Simulation summary

| crystal | space group | system | experiment | functional | result |
|---|---|---|---|---|---|
| 2H-AgAlO$_2$ | - | -1.2% isotropic strain within the (11$\bar{2}$0) plane | - | DD-r2SCANH | calculated smallest direct gap 4.561 eV; median energy of the optical transitions 7.347 eV |
| Hf$_2$Ag$_2$ZnF$_{14}$ | C2/m | - | - | hybrid DFT (HSE06) | calculated smallest direct gap 1.374 eV |
| HfZr$_2$SiC$_4$ | P3m1 | pressure: 2.5 GPa | - | DD-RSH-CAM | calculated smallest direct gap 1.534 eV |
| cassiterite (SnO$_2$) | - | [110]–[001] shear strain: +1.5% | unstrained SnO2 (P42/mnm): band gap = 3.59 eV | GW (G0W0 from PBEsol) | calculated smallest direct gap 2.680 eV |
| Ca$_2$SiSe$_4$ | P2$_1$/m | in the unit cell of Ca$_2$SiS$_4$ | - | M06 | calculated smallest direct gap 3.683 eV |
| C$_{20}$H$_{20}$S$_2$ | P$\bar{1}$ | pressure: 1 GPa | - | HSE06+D3 | calculated smallest direct gap 3.431 eV |
| karrooite (MgTi2O5) | Cmcm | +5.4% shear strain between [010] and [100] | unstrained MgTi2O5 (Cmcm): band gap = 3.6 eV (298 K) | GFN1-xTB (tight binding) | calculated smallest direct gap 1.810 eV |
| ordered Ga$_{0.75}$Al$_{0.25}$Se$_{0.625}$S$_{0.375}$ | P3m1 | +3% isotropic strain within the (0001) plane | - | WC | calculated smallest direct gap 0.740 eV |
| Sr2Pb4O4BrCl3 | P1 | -3% biaxial strain in the (001) plane | - | evGW0@r2SCAN | calculated smallest direct gap 3.433 eV |
| C$_{10}$H$_{12}$N$_2$ | P2$_1$/c | - | - | GW (G0W0 from r2SCAN) | calculated smallest direct gap 6.520 eV |
| Na2UO4 | Pbam | +1.5% shear strain between [100] and [010] | - | DFT (r2SCAN) | calculated smallest direct gap 2.148 eV |
| RbVBr6 | F-43m | +4.5% uniaxial strain along [001] | - | GLLB-SC | calculated smallest direct gap 0.925 eV |
| CsAlSe$_2$ | C2/c | - | - | DFT (LDA) | calculated smallest direct gap 2.511 eV |
| Cu$_2$BiInSe$_4$ | I$\bar{4}$2m | - | - | hybrid DFT (HSE06) | calculated smallest direct gap 1.624 eV; median energy of the optical transitions 4.563 eV |
| Ba$_6$ZrO$_8$ | Fm$\bar{3}$m | - | - | evGW@r2SCAN | calculated smallest direct gap 4.274 eV |
| Ac2SiI2 | P-3m1 | - | - | r2SCANh | calculated smallest direct gap 0.946 eV |